{"formula": "rock salt MgS", "sg": "Fm-3m", "xc": "DFT-PBE", "static dielectric constant ε_0": 16.0, "observed": "static permittivity = 11 (rock salt)"}
{"formula": "Cu2O", "sg": "Pn-3m", "case": "+3% biaxial strain in the (111) plane, other dimensions held", "xc": "DFT-PBE", "mean biaxial stress (tension positive) [GPa]": 6.061}
{"formula": "HfWCo2Si2", "sg": "Pmc21", "xc": "DFT-PBE", "electronic DOS in a window of about ±0.4 eV centered on the Fermi energy [states/eV per atom]": 0.525}
{"formula": "TaC", "sg": "P3m1", "case": "at 8 GPa", "xc": "PET-MAD-S 1.6 (machine-learned potential)", "atomic volume [Å3/atom]": 13.5, "observed": "TaC (Fm-3m) at ambient pressure: volume = 11.04 Å³/atom (diffraction)"}